At the LDA level, a neutral vacancy on the calcium sublattice in CaHfNi<sub>2</sub>C<sub>2</sub> in P-4m2, no. 115 (24-atom cell, from the pure elements) shows an E<sub>form</sub> of 4.4 eV.

According to PBEsol, the (111) surface of fluorite-type CoSi2 in Fm-3m (9.2 Å film) has a surface energy of 1.8 J/m2.

At the SevenNet-0 (machine-learned potential) level, silicon incorporated on the aluminum sublattice (site 3 of 5) in InAl<sub>5</sub>N<sub>6</sub> in P3m1, no. 156 (1 in 20) shows a substitution energy of 0.2 eV.

According to PET-OMat-S (machine-learned potential), ThRu2Ge2 in I4/mmm has a wavenumber of the lowest-lying optical phonon at the Brillouin zone centre (negative if imaginary) of 81.05 1/cm.

According to PBEsol, a L21 Co<sub>2</sub>NiGe(110) slab (5.9 Å film) has a surface energy of 2.0 J/m2.

At the PET-OMAD-S (machine-learned potential) level, Al<sub>3</sub>GaSb<sub>3</sub>As in R3m, no. 160 shows a volume per atom of 27 Å³ per atom.

According to HSE06@PBE, a GaAl<sub>3</sub>N<sub>4</sub>(010) slab in Cm, no. 8 (6.3 Å film) has a calculated E<sub>gap</sub> of 3.7 eV. In the lab, Al0.75Ga0.25N (alloy, wurtzite, P63mc) shows a band gap of 5.25 eV (film, 300 K, deep-UV photoluminescence).

According to r²SCAN, a face-centered cubic titanium(110) slab (4.3 Å film) has a calculated E<sub>gap</sub> of 0.0 eV. When bulk Ti (P63/mmc) is measured, the band gap is 0 eV (a metal, no gap).

At the HSE06@PBE level, a (010) thin film of GaAl<sub>2</sub>P<sub>3</sub> (about 12 Å thick ({110} on the underlying cubic axes), with As for the outermost P) shows a calculated smallest valence-to-conduction band gap at the same k-point of 2.300 eV.

According to PBEsol, a rhombohedral bismuth(0001) slab (3.9 Å film) has a surface energy of 0.2 J/m2. Measurements on Bi (phase not stated) find a mean surface energy of 0.55 J/m² (523 K, approximate value).

At the PBEsol level, a GeSiO<sub>4</sub>(010) slab in Cmmm, no. 65 (12.3 Å film) shows a surface energy of 1.1 J/m2.

According to r²SCAN, the (11-20) surface of CuPt-ordered AlGaAs2 in R3m (10.0 Å film) has a CBM depth below vacuum of 4.4 eV.

At the PBEsol level, Fe<sub>7</sub>Co<sub>5</sub>NiPt in Amm2, no. 38 shows a net magnetic moment μ of 2.1 μB/atom.

According to MS2, InGa<sub>3</sub>Se<sub>4</sub> in Cm, no. 8 (remark: doubtful: it includes the strain energy of another functional's geometry) has a ΔE<sub>f</sub> of -0.6 eV/atom.

At the LDA level, a neutral Co interstitial in CoNiSi4 in R-3m (24-atom cell) shows an electronic DOS in a window of about ±0.4 eV centered on the Fermi energy of 0.221 states/eV per atom.

At the PBE level, a neutral gallium self-interstitial in In<sub>3</sub>Ga<sub>2</sub>AlP<sub>6</sub> in P3m1, no. 156 (36-atom cell) (remark: doubtful) shows a total magnetic moment per cell of 0.000 Bohr magnetons and a maximum site-projected spin moment of 0.000 Bohr magnetons.

According to PBE, a sheet of InSe has a CBM depth below vacuum of 4.2 eV.

At the PBEsol level, half-Heusler TaFeSb in F-43m shows a calculated E<sub>gap</sub> of 0.9 eV. As measured, it has a band gap of 0.53 eV (room-temperature FTIR reflectance).

At the LDA level, Sn<sub>2</sub>S<sub>3</sub>Se in R-3m, no. 166 shows a ΔE<sub>f</sub> of -0.5 eV/atom.

According to LDA, Ti<sub>4</sub>TaNb<sub>2</sub>Al<sub>9</sub> in Pmmm, no. 47 has an electronic DOS in a window of about ±0.4 eV centered on the Fermi energy of 0.619 states/eV per atom.

According to MACE-MPA-0 (machine-learned potential), the (11-20) surface of CoPd in R-3m (4.0 Å film) has a surface energy of 1.8 J/m2.

At the LDA level, Nb substituting for Mo (next to 6 Te) in Mo2STe3 in P-3m1 (1 in 12) (remark: doubtful) shows a total magnetic moment per cell of 0.001 Bohr magnetons and a maximum site-projected spin moment of 0.000 Bohr magnetons.

According to PBE, CrB-type strontium monosilicide in Cmcm, no. 63 has a unit cell dimension a of 4.820 Å, a b-axis length of 11.39 Å, a cell parameter along the c axis of 4.048 Å, a calculated density of 3.460 g/cm³, a mean nearest-neighbour distance of 2.877 Å and a minimum interatomic distance of 2.492 Å. In experiments on it, a = 4.83, b = 11.33, c = 4.04 Å (diffraction, on the paper's own axes) and the density is 3.47 g/cm³ (CrB type (CaSi isotype), single crystal, X-ray density).

At the PBEsol level, the (100) surface of RuO2 in P42/mnm (6.7 Å film) shows a surface energy of 1.7 J/m2.